compound; space group; system; method; remark; result; measured
Fe₃PtNi₃; No. 107; -; PET-OMat-S (machine-learned potential); "doubtful: it relaxed to a cell whose proportions differ from the given one's by over 8%; without LO-TO splitting"; highest phonon wavenumber at q = 0 (without LO–TO splitting) 284 1/cm; -
Ga3AlBAs5; Cm; (010) surface, 5.8 Å film; HSE06; -; calculated minimum direct band gap 0.984 eV; -
Co₂PtNi₂(101̄1) surface; No. 166; d_slab = 4.4 Å; r²SCAN+rVV10; -; WF 4.82 eV; -
Ca₂RuRh₃Si₄; No. 115; neutral Rh self-interstitial, 30-atom cell, μi = μi(pure element); HSE06; doubtful: it includes the strain energy of another functional's geometry; ΔEf 0.79 eV; -
RhCuSe4; P2/m; -; LDA; doubtful: it includes the strain energy of another functional's geometry; ΔEf -0.27 eV atom⁻¹; -
calcite (calcium carbonate); -; P at the O position, site fraction 1/24; PBEsol; -; "net spin magnetization integrated over the cell 1 μ_B; highest spin moment of any atom 0.222 μ_B"; -
Fe₂Co₂Al(0001) surface; No. 166; d_slab = 8.3 Å; PBEsol; -; "nearest-neighbor distance averaged over all atoms 2.348 angstrom; slab thickness between the outermost nuclei 7.038 angstrom; minimum interatomic distance 2.317 angstrom"; -
fluorite cerium dioxide(111) surface; -; d_slab = 15.6 Å; r²SCAN+SOC; -; ionization potential (IP) 6.56 eV; CeO2 (Fm-3m): ionisation energy = 7.7 eV (film, (111) face, photoelectron spectroscopy)